DFT results

Crystal & Symmetry & System & Method & Result & lab value \\
\hline
Lu2CdSe4 & Imma & - & r2SCAN+rVV10 & formation energy -1.6 eV per atom & - \\
CsPaO3 & C2/m & - & DFT-r2SCAN & net magnetic moment 0.0 μB per atom & - \\
Mg3Pd13Si2 & P4/mmm & (113) surface & DFT-r2SCAN & work function 4.6 eV & - \\
NaLu2CuSe4 & R3m & - & r2SCAN+rVV10 & formation energy -1.6 eV per atom & - \\
Ta6FeIr & Pm-3 & (201) facet & DFT-r2SCAN & work function 4.3 eV & - \\
ScGaAl2O6 & Pna21 & - & DFT-r2SCAN & formation energy -3.1 eV per atom & - \\
Nb5Si3 (pentaniobium trisilicide) & I4/mcm & - & DFT-r2SCAN & bulk modulus 201 GPa & - \\
LaBi15W8O48 & P1 & - & r2SCAN+rVV10 & shear modulus 54 GPa; Young's modulus 128 GPa & - \\
Zn5S3F4 & P-4m2 & - & DFT-HSE06 & computed band gap 4.1 eV & - \\
Mn4Co5Ga & P4/mmm & - & DFT-r2SCAN & shear modulus 112 GPa; Young's modulus 280 GPa & - \\
Ca3CO & Pnma & - & r2SCAN+rVV10 & volume 17 Å³ per atom & - \\
ZrCo & Cmcm & - & r2SCAN+rVV10 & volume 16 Å³ per atom & ZrCo (Pm-3m): volume = 16.09 Å³/atom (diffraction) \\